POCl₅ [P2₁/m]
functional: r2SCAN+D4
volume: 27.1 Å³/atom

FeThS3 [Cmcm]
functional: r²SCAN
volume: 20.0 Å³/atom

K₂P₄S₁₁ [P1]
functional: r2SCAN+rVV10
volume: 23.8 Å³/atom

O3-NaTiO2 [R-3m]
functional: r²SCAN
volume: 10.6 Å³/atom

double perovskite WMnBa₂O₆ [Fm3̄m]
functional: PBE
volume: 14.1 Å³/atom

CuBaTe₂ [P4/nmm]
functional: PBE
volume: 29.9 Å³/atom

AuLi₂P [Pnma]
functional: HSE06
volume: 17.7 Å³/atom

RhSe2 [P-3m1]
functional: r²SCAN
volume: 19.8 Å³/atom
experimental value: RhSe2 (Pa-3): volume = 17.84 Å³/atom (diffraction)